| Compound | Symmetry | System | Method | Remark | Result | experimental value |
|---|---|---|---|---|---|---|
| Al5P2As3 | C2 | - | r2SCAN meta-GGA | - | Al-site bond length averaged over the 4 nearest neighbours 2.424 Å | - |
| YAgSe2 | Pmm2 | - | DFT (PBEsol) | - | lowest zone-center optical phonon frequency (negative if imaginary) 56.17 1/cm | - |
| K2PbZrTe4 (potassium lead zirconium telluride) | P2/m | - | rSCAN | - | calculated minimum direct band gap 0.551 eV | - |
| BaCuO2 | Cmmm | - | r2SCAN+D3(BJ)-ATM | - | DOS near E_F (about ±0.4 eV) 0.202 states/eV per atom | - |
| Zn2AlGa3O8 (zinc aluminum gallium oxide) | R-3m | - | GW (G0W0 from r2SCAN) | - | calculated bandgap 5.23 eV | - |
| Be2RuH6 (beryllium ruthenium hydride) | Fm-3m | - | PET-OMAD-S (machine-learned potential) | without LO-TO splitting | highest phonon wavenumber at q = 0 (without LO–TO splitting) 2207 1/cm | - |
| Hf3S3SeTe2 | P31m | - | optB88-vdW | - | G_H 22.27 GPa; VRH-averaged elastic modulus E 54.95 GPa; elastic constant C11 114.6 GPa; elastic constant C12 24.08 GPa; elastic constant C13 10.65 GPa | - |
| CsKCa2As2 (cesium potassium calcium arsenide) | P4mm | - | PET-OMAD-S+D3(BJ) (machine-learned potential) | - | elastic constant C44 4.98 GPa; Hill-averaged Poisson ratio 0.322; speed of sound (longitudinal, polycrystalline) 3.331 km/s; v_t (polycrystal) 1.707 km/s; Debye temperature (elastic) 178.9 K | - |
| MgZrRu4 | F-43m | - | PBEsol+DMFT | - | maximum long-time d-shell magnetic moment in the paramagnetic phase 0.192 Bohr magnetons; largest instantaneous d-shell magnetic moment 1.553 Bohr magnetons; quasi-particle mass in units of the bare band mass 1.256 | - |
| Fr2MoCuI6 | Fm-3m | at 1.5 GPa | WC | not the ground state | net magnetization 0.30 Bohr magnetons per atom | - |
| Co6N (cobalt nitride) | P-31m | - | DFT (PBEsol) | - | net magnetization 1.15 Bohr magnetons per atom | - |
| AuAgBr6 (gold silver bromide) | R-3 | - | DFT (PBEsol) | - | bulk modulus B_0 15 GPa | - |
| Cd2Zn3SSe4 | R3m | - | r2SCAN meta-GGA | - | V/N 24.4 Å³/atom | - |
| Tl3OCl | C2/m | - | HISS+SOC | - | calculated minimum direct band gap 1.333 eV | - |
| In4Te2SeS | R3m | - | vdW-DF-C09 | - | V/N 31.4 Å³/atom | - |
| wolframite-type InVO4 | P2/c | - | PET-OMat-S (machine-learned potential) | - | V/N 11.5 Å³/atom | InVO4 (Cmcm): volume 13.53 Å³/atom (diffraction) |
| RbPt2Se3 | R-3m | - | r2SCAN+D3(BJ) | - | V/N 26.1 Å³/atom | - |
| In7N3Sb4 | R3 | - | AM05 | - | calculated bandgap 0.00 eV | - |
| LaPt2Al3 intermetallic | P6/mmm | - | DFT (PBEsol) | - | intrinsic resistivity at 300 K 25.9 μΩ·cm | - |
| In4AlP4Sb | Imm2 | +0.75% [010] uniaxial strain | HSE06 hybrid DFT | - | calculated minimum direct band gap 1.028 eV; E(ε) − E(0) 0.427 meV/atom; uniaxial normal stress (compression negative) 0.694 GPa | - |
| YTiC | P4/nmm | - | HSE06 hybrid DFT | - | lowest zone-center optical phonon frequency (negative if imaginary) 122.8 1/cm | - |
| ScInSe2 (scandium indium selenide) | P63/mmc | biaxially strained by +2% in the (0001) plane, cell otherwise fixed | r2SCAN meta-GGA | - | calculated bandgap 0.43 eV | - |
| Zr2GaC | R3m | - | PET-OMat-S (machine-learned potential) | - | bulk modulus B_0 114 GPa | - |
| Ba2SrO3 (barium strontium oxide) | Immm | - | HSE06 hybrid DFT | - | cell length a 3.812 Å; cell length b 5.411 Å; unit-cell edge length c 11.53 Å; density 5.728 g/cm³; nearest-neighbor distance averaged over all atoms 2.654 Å | - |
| BaSr2Pd6Sn3 | C2/m | - | r2SCAN meta-GGA | - | DOS near E_F (about ±0.4 eV) 0.519 states/eV per atom; G_H 25.80 GPa; VRH-averaged elastic modulus E 67.78 GPa; highest zone-center phonon frequency of the computed cell 192.0 1/cm; mixing enthalpy with respect to R-3m BaPd2Sn and R-3m SrPd2Sn 3.451 meV/atom; Hill-averaged Poisson ratio 0.314 | - |
| GaAl2PAs2 | Immm | - | r2SCAN meta-GGA | - | DOS near E_F (about ±0.2 eV) 0.380 states/eV per atom | - |
| rock-salt InP | Fm-3m | - | DFT-LDA | - | V/N 19.9 Å³/atom | InP (F-43m): volume 25.27 Å³/atom (diffraction) |
| Ca2InSbO6 | C2/m | biaxially strained by +0.8% in the (100) plane | r2SCAN meta-GGA | - | E(ε) − E(0) 1.564 meV/atom; average of the two in-plane principal stresses (tension taken as positive) 2.459 GPa | - |
| In2B5N4As3 | Cm | - | AM05 | doubtful: it includes the strain energy of another functional's geometry | ΔE_f -0.17 eV per atom | - |
| Hf2SnS2Se4 | P3m1 | biaxially strained by -3% in the (0001) plane | HSE06+D3(BJ) | - | calculated minimum direct band gap 1.677 eV; E(ε) − E(0) 22.91 meV/atom; average of the two in-plane principal stresses (tension taken as positive) -5.548 GPa | - |
| TiPdAu intermetallic | I4mm | biaxially strained by -1.5% in the (110) plane | MS0 | - | calculated bandgap 0.00 eV | - |
| YCoGa5 intermetallic | P4/mmm | - | DFT-LDA | - | DOS near E_F (about ±0.2 eV) 0.265 states/eV per atom | - |